DFT results

formula  symmetry  system  method  result  experiment
Ca2Au17  R-3m  -  r²SCAN  small-sphere absorption in water over the 400–700 nm range 27 μm²/μm³; small-sphere absorption in water over the 700–1350 nm range 3.4 μm²/μm³  -
Mn₉Au₃₁  P4/m, #83  -  r²SCAN  atomic volume 17.0 A^3/atom  volume 15.88 Å³/atom (diffraction)
KGdBeF₆  P2₁/m, #11  -  r2SCAN shifted to the HSE06 gap  long-wavelength limit of the optical refractive index n∞ 1.43; high-frequency dielectric constant 2.06; RI at 589 nm 1.44; long-wavelength refractive-index anisotropy 0.012; double refraction for 589 nm light 0.013; Abbe's number 130  -
TbMgCo₄  F4̄3m, #216  -  r²SCAN  formation enthalpy -0.08 eV atom⁻¹  -
Pd₃AuSn  Cmcm, #63  Sn-119 Mossbauer data  r²SCAN  tin isomer shift referenced to SnO₂ or CaSnO₃ 1.72 mm/s; quadrupole splitting (QS) at the Sn site 0.83 mm/s; tin electric field gradient (Vzz) -9.45 ×10²¹ V/m²; η of the EFG at Sn 0.62  -
Ba₄BiSbO  Cmcm, #63  -  r2SCAN+rVV10  electron effective mass 0.24 m₀  -
SrPtAu₂In  Imm2, #44  -  r²SCAN  ρλ figure of merit along the worst transport axis 17.7 ×10⁻¹⁶ Ω m²  -
MgV4Sb2(PO4)6  C2  -  r2SCAN+U  formation enthalpy -2.36 eV atom⁻¹  -
MgSe₂  Pnnm, #58  -  r²SCAN  Pugh's ductility index (B/G) 1.93; longitudinal sound velocity vL 4.56 km s⁻¹; shear wave velocity 2.52 km s⁻¹; Debye sound velocity vD 2.81 km s⁻¹; Debye temperature TD 293 K; minimum phonon thermal conductivity 0.66 W/m-K  -
Mg₆Pd₅Pt  Cmmm, #65  -  r²SCAN  optical reflectivity R at 450 nm 53 %; optical reflectivity R at 550 nm 64 %; optical reflectivity R at 633 nm 69 %; optical reflectivity R at 650 nm 70 %  -
MnInPuCl₆  P3̄1c, #163  -  r2SCAN+U+rVV10  shortest Mn–Cl bond length 2.55 angstrom; shortest Pu–Cl bond length 2.73 angstrom; shortest In–Cl bond length 3.12 angstrom  -
Mg2Pt4Al3  Cmce  -  r²SCAN  small-sphere absorption in water over the 400–700 nm range 21 μm²/μm³; small-sphere absorption in water over the 700–1350 nm range 3.9 μm²/μm³  -
CuIrS₂  C2/m, #12  -  r2SCAN + spin-orbit coupling  energy separation of the spin-split valence bands 0.00 meV; spin-splitting parameter α of the valence band 0.00 eV Å; SOC-induced conduction-band spin splitting 0.00 meV; conduction-band spin-splitting coefficient α 0.00 eV Å  -
Ag2NiTi2Se6  P-31m  -  r²SCAN  silver 4d occupation number per atom 9.8; silver 4d band centre (filled states only, valence band top at zero) -3.99 eV; nickel 3d occupation number per atom 8.5; nickel 3d band centre (filled states only, valence band top at zero) -2.58 eV; titanium 3d occupation number per atom 2.6; titanium 3d band centre (filled states only, valence band top at zero) -2.99 eV  -
Li₂MgRuO₄  P2/m, #10  -  r²SCAN  energy offset ΔE to the next same-spin valence band 0.61 eV  -
LiTlCoF6  P42nm  -  r2SCAN+U  atomic volume 12.5 A^3/atom  -